Calculated properties

Q: What does DFT (r2SCAN) give for PtSi2 in #58?
A: The atomic volume is 16 Å^3/atom.

Q: What does DFT-PBEsol give for MgZn2 in C2/c (+1% biaxial strain in the (001) plane)?
A: The atomic volume is 16 Å^3/atom.
Measurements on unstrained MgZn2 (P63/mmc) find a volume of 16.23 Å³/atom (diffraction).

Q: What does SevenNet-l3i5 (machine-learned potential) give for CsUTiTe5 in #51?
A: The atomic volume is 35 Å^3/atom.

Q: What does HSE06+D3 give for C6H9N3S2 in #4?
A: The atomic volume is 12 Å^3/atom.

Q: What does DFT (r2SCAN) give for Mg3Hg4Se2Te5 in R3m (-1.6% uniaxial strain along [0001])?
A: The atomic volume is 32 Å^3/atom.

Q: What does DFT (r2SCAN) give for CdIn4Se7 in C2/c?
A: The atomic volume is 31 Å^3/atom.

Q: What does GFN1-xTB (tight binding) give for RhCu7 in #187 (at a pressure of 5 GPa)?
A: The atomic volume is 14 Å^3/atom.

Q: What does DFT-PBEsol give for Mg7Ga in #187?
A: The atomic volume is 21 Å^3/atom.